Within DFT-r2SCAN, CdSbS2Br [C2/m, #12] (uniaxial strain ε = +1.5% along [100]) (remark: without LO-TO splitting) is found to have a top optical phonon of 327 cm-1.
Within DFT-PBEsol, AlSb [Cmcm] is found to have an energy of formation of 0.02 eV/atom. Experiment gives AlSb (sphalerite, F-43m) a formation enthalpy of -12.44 kcal/mol (298 K, extrapolated from 800 K with constant ΔCp, solid-electrolyte emf).
Within DFT-PBEsol, tetragonal CsO2 [I4/mmm] is found to have a volume of 22.2 Å³/atom. Experimentally, it has a volume of 24.55 Å³/atom (diffraction).
MnPb [P213, #198] was studied in DFT (LDA), where its density of states within about 0.2 eV of the Fermi level equals 0.943 states/eV per atom, its spin polarisation near the Fermi level equals -42.90 % and its largest spin moment on one atom equals 3.701 μB.
AuSn2Sb2 [C222] was studied in DFT-r2SCAN, where its volume equals 26.4 Å³/atom.
Within PET-OMAD-S (machine-learned potential), Sc2YAlN4 [P4/mmm] is found to have a volume of 11.5 Å³/atom.
Fe6CoNi [Amm2, #38] ((001) biaxial strain, ε = -0.5%) was studied in DFT-PBEsol, where its net moment equals 2.13 μB/atom.
Within PET-OMat-S (machine-learned potential), CuGaO2 [Pna21] (-1.5% biaxial strain in the (100) plane) (remark: without LO-TO splitting) is found to have a top optical phonon of 664 cm-1. When unstrained CuGaO2 (rhombohedral delafossite, R-3m) is measured, the highest zone-centre phonon is 729 cm⁻¹ (Raman spectroscopy).
ReMn2Si [Fm-3m, #225] was studied in PET-OMat-S (machine-learned potential), where its bulk modulus equals 272 GPa.
Within MACE-MPA-0 (machine-learned potential), Mg2InGa3O8 [R-3m, #166] ((0001)-plane biaxial strain: +1.6%, cell clamped out of plane) is found to have an energy relative to the unstrained cell of 6.342 meV/atom and a mean in-plane stress, positive in tension of 5.416 GPa.
zircon-type ZrSiO4 ((001) biaxial strain, ε = -0.75%) was studied in PET-OMat-S (machine-learned potential), where its volume equals 11.1 Å³/atom. Measurements on unstrained ZrSiO4 (I41/amd) find a volume of 10.86 Å³/atom (diffraction).
HfZrGe2O8 [I-4, #82] was studied in DFT-PBE, where its theoretical band gap equals 3.91 eV.
Within DFT-PBE, TaSiC2 [P3m1, #156] ((10-10) biaxial strain, ε = -1%) is found to have a lattice constant c of 21.93 Å, a density of 7.898 g/cm³, a mean distance to the nearest neighbour of 1.961 Å, a shortest distance from C to its first shell of neighbours of 1.913 Å, a longest distance from C to its first shell of neighbours of 2.166 Å and a strain normal to the (10-10) plane of 0.628 %.
LuYAl2O6 [I-42m, #121] was studied in DFT-PBEsol, where its mean electron mass equals 0.70 m_e.
stannic bromide [P21/c, #14] (under +2.25% shear between [010] and [001]) was studied in rev-vdW-DF2, where its mean electron mass equals 0.62 m_e.
orthorhombic NaTaO3 [Pnma] (at 6 GPa) was studied in DFT-PBEsol, where its lowest optical phonon at the zone centre (negative if imaginary) equals 64.99 cm⁻¹, its mean electronic relative permittivity equals 5.323 and its long-wavelength refractive index (mean over directions) equals 2.307.
Within DFT-PBEsol, ScAlAs2 [P4/mmm, #123] is found to have a bulk modulus of 87 GPa.
HfSnP2I2 [Pm, #6] ((100) biaxial strain, ε = -3%) was studied in optB88-vdW, where its density of states within about 0.2 eV of the Fermi level equals 0.358 states/eV per atom, its energy relative to the unstrained cell equals 12.18 meV/atom and its mean in-plane stress, positive in tension equals -2.173 GPa.
O3-sodium chromium oxide [R-3m, #166] was studied in DFT-PBEsol, where its density equals 4.364 g/cm³, its mean distance to the nearest neighbour equals 2.095 Å, its lattice constant a equals 2.989 Å, its lattice constant c equals 15.79 Å and its mean distance from the Cr site to its 6 nearest neighbours equals 2.008 Å. Experimentally, it has a = 2.96, c = 15.9 Å (CsCl2I type).
Within PBE+D2, NbMo [Pm-3m, #221] is found to have a density of states within about 0.2 eV of the Fermi level of 0.586 states/eV per atom, a mean Fermi velocity of 8.378 10⁵ m/s and an energy relative to the P2/m structure of -58.99 meV/atom.
Within DFT (LDA), B6N5As [P-6m2, #187] (fixed B6N5P cell) (remark: doubtful: the gap is so narrow that the bands may be crossed or inverted) is found to have a theoretical smallest direct gap of 0.674 eV.
Within DFT-r2SCAN, Zr2TiSiO8 [Cmm2, #35] (remark: doubtful) is found to have a mean electron mass of 1.93 m_e.
Within DFT-PBEsol, Mg4CePtAg2 [R-3m, #166] (uniaxially strained by -1.5% along [11-20], zero transverse strain) is found to have a mean distance to the nearest neighbour of 2.719 Å, a shortest distance from Pt to its first shell of neighbours of 2.555 Å and a longest distance from Pt to its first shell of neighbours of 2.790 Å.
GeSiP2 [Cm, #8] ((010) biaxial strain, ε = +1.5%) was studied in DFT-PBEsol, where its longest distance from Si to its first shell of neighbours equals 2.445 Å and its strain normal to the (010) plane equals -0.536 %.